When rock salt SnS [Fm3̄m, cubic] is calculated with GGA-PBEsol (remark: without LO-TO splitting), the maximum zone-center phonon frequency (no LO-TO splitting) is 71 1/cm.
When low quartz (SiO₂) (at 6 GPa) is calculated with r2SCAN meta-GGA (remark: without LO-TO splitting), the maximum zone-center phonon frequency (no LO-TO splitting) is 1155 1/cm. In experiments on SiO2 (P3221) at ambient pressure, the highest zone-centre phonon is 1157 cm⁻¹ (1.5 K, infrared reflectivity fit).